How well do first-principles methods describe Rb2HgF4 (I4/mmm)?

Lattice constant a. Experiment gives 4.556 Å (single crystal, single-crystal diffraction). Calculations give 4.601 Å with GGA-PBEsol and 4.589 Å with r²SCAN.

Lattice constant c. In the lab it is 13.757 Å (single crystal, single-crystal diffraction). Calculations give 13.61 Å with GGA-PBEsol and 13.76 Å with r²SCAN.